Relaxed structures from a DFT study of 2H-WS2 (P63/mmc) with I on 1% of the S sites (3.7×10²⁰ cm⁻³); bulk layered crystal, periodic array of neutral dopants, at the undoped r2SCAN+rVV10 lattice

They can include metastable forms, forms that only their symmetry keeps from distorting, and reference structures, such as a clean host or a free molecule. Many lattices were held, and may come from another functional.

A doped cell (1 I, 99 S and 50 W atoms), relaxed in r2SCAN+rVV10 on the undoped crystal's lattice:
150
Lattice="0 0 12.4942 7.9262 13.7286 0 -7.9262 13.7286 0" pbc="T T T"
S -3.161 9.15 1.542
S 3.161 9.15 1.542
S -4.748 11.903 1.535
S 4.748 11.903 1.535
S -6.338 14.653 1.542
S 6.338 14.653 1.542
S -3.177 20.129 1.542
S 0 20.126 1.535
S 3.177 20.129 1.542
S -1.589 22.879 1.527
S 1.589 22.879 1.527
S 0 25.631 1.527
S 0 3.664 1.553
S -1.582 6.405 1.553
S 1.582 6.405 1.553
S 0 9.151 1.552
S -1.581 11.9 1.551
S 1.581 11.9 1.551
S -3.167 14.647 1.551
S 0 14.644 1.555
S 3.167 14.647 1.551
S -4.757 17.39 1.552
S -1.586 17.385 1.551
S 1.586 17.385 1.551
S 4.757 17.39 1.552
W 0 1.831 3.113
W -1.585 4.576 3.121
W 1.585 4.576 3.121
W -3.17 7.322 3.113
W 0 7.322 3.121
W 3.17 7.322 3.113
W -4.751 10.07 3.096
W -1.584 10.068 3.116
W 1.584 10.068 3.116
W 4.751 10.07 3.096
W -6.336 12.816 3.096
W -3.169 12.814 3.114
W 0 12.814 3.121
W 3.169 12.814 3.114
W 6.336 12.816 3.096
W -4.755 15.56 3.116
W -1.585 15.559 3.121
W 1.585 15.559 3.121
W 4.755 15.56 3.116
W -3.17 18.304 3.116
W 0 18.303 3.114
W 3.17 18.304 3.116
W -1.585 21.045 3.096
W 1.585 21.045 3.096
W 0 23.796 3.09
S -1.595 22.875 4.647
S 1.595 22.875 4.647
S 0 25.638 4.647
S 0 3.658 4.686
S -1.588 6.408 4.686
S 1.588 6.408 4.686
S -3.175 9.155 4.676
S 0 9.154 4.685
S 3.175 9.155 4.676
S -4.76 11.896 4.671
S -1.587 11.898 4.685
S 1.587 11.898 4.685
S 4.76 11.896 4.671
S -6.341 14.639 4.676
S -3.172 14.642 4.685
S 0 14.644 4.69
S 3.172 14.642 4.685
S 6.341 14.639 4.676
S -4.754 17.389 4.685
S -1.584 17.391 4.685
S 1.584 17.391 4.685
S 4.754 17.389 4.685
S -3.166 20.138 4.676
S 0 20.141 4.671
S 3.166 20.138 4.676
I 0 23.796 7.373
S 0 1.84 7.82
S -1.584 4.577 7.818
S 1.584 4.577 7.818
S -3.162 7.317 7.82
S 0 7.321 7.818
S 3.162 7.317 7.82
S -4.713 10.064 7.812
S -1.578 10.066 7.819
S 1.578 10.066 7.819
S 4.713 10.064 7.812
S -3.171 12.813 7.819
S 0 12.814 7.814
S 3.171 12.813 7.819
S -6.323 12.852 7.812
S 6.323 12.852 7.812
S -4.753 15.566 7.819
S -1.585 15.559 7.814
S 1.585 15.559 7.814
S 4.753 15.566 7.819
S -3.175 18.299 7.819
S 0 18.305 7.819
S 3.175 18.299 7.819
S -1.609 21.016 7.812
S 1.609 21.016 7.812
W 0 3.665 9.387
W -1.581 6.404 9.387
W 1.581 6.404 9.387
W 0 9.15 9.387
W -3.158 9.15 9.389
W 3.158 9.15 9.389
W -4.762 11.894 9.381
W -1.582 11.898 9.384
W 1.582 11.898 9.384
W 4.762 11.894 9.381
W -3.169 14.647 9.384
W 0 14.644 9.381
W 3.169 14.647 9.384
W -6.337 14.656 9.389
W 6.337 14.656 9.389
W -4.758 17.391 9.387
W -1.587 17.387 9.384
W 1.587 17.387 9.384
W 4.758 17.391 9.387
W -3.179 20.126 9.389
W 0 20.143 9.381
W 3.179 20.126 9.389
W -1.637 22.851 9.375
W 1.637 22.851 9.375
W 0 25.686 9.375
S -3.173 12.812 10.946
S 3.173 12.812 10.946
S 0 18.308 10.946
S 0 23.796 10.869
S 0 1.837 10.957
S -1.584 4.577 10.955
S 1.584 4.577 10.955
S -3.165 7.319 10.957
S 0 7.321 10.955
S 3.165 7.319 10.957
S -4.75 10.063 10.954
S -1.58 10.07 10.955
S 1.58 10.07 10.955
S 4.75 10.063 10.954
S -6.342 12.82 10.954
S 0 12.816 10.95
S 6.342 12.82 10.954
S -4.751 15.562 10.955
S -1.583 15.558 10.95
S 1.583 15.558 10.95
S 4.751 15.562 10.955
S -3.171 18.299 10.955
S 3.171 18.299 10.955
S -1.592 21.048 10.954
S 1.592 21.048 10.954
